First-principles data

GeO2 (space group P42/mnm) (on the lattice of OsO2) was studied in GGA-PBEsol (remark: without LO-TO splitting), where its highest-frequency Γ mode without LO–TO splitting equals 678 cm-1. As measured, unstrained GeO2 (rutile, P42/mnm) has a highest zone-centre phonon of 870 cm⁻¹ (B2g Raman).
Al3 As1 P2 (space group #156) was studied in GFN1-xTB (tight binding), where its cell volume per atom equals 21.5 Å³ per atom.
Cu2 Pt1 Rh1 (space group #119) was studied in GGA-PBEsol, where its single-crystal elastic constant C12 equals 201.2 GPa, its single-crystal elastic constant C13 equals 195.6 GPa, its single-crystal elastic constant C33 equals 293.4 GPa, its single-crystal elastic constant C44 equals 111.0 GPa, its largest atomic spin magnetic moment equals 0.204 Bohr magnetons and its unscreened plasma energy averaged over polarisation directions equals 4.009 eV.
In3 Sn1 (space group #139) was studied in r²SCAN, where its heat of formation equals 0.06 eV atom⁻¹.
Within GGA-PBEsol, B1 BaTe (under 2 GPa) is found to have a computed bandgap energy of 1.29 eV.
Within GW (G0W0 from PBE), Cd1 Te1 (under biaxial strain of +1% in the (001) plane) is found to have a computed bandgap energy of 1.31 eV. In the lab, unstrained Cd1 Te1 (F-43m) shows a band gap of 1.5 eV (bulk).
ordered GaSb₀.₅P₀.₅ (space group #115) was studied in r²SCAN+D4, where its cell volume per atom equals 24.0 Å³ per atom.
Within GW (G0W0 from PBEsol), ordered Al₀.₂₅In₀.₇₅P (space group #215) is found to have a computed bandgap energy of 1.82 eV. In the lab, Al0.25In0.75P (alloy, P63mc) shows a band gap of 2.05 eV (nanostructure, 300 K, cathodoluminescence).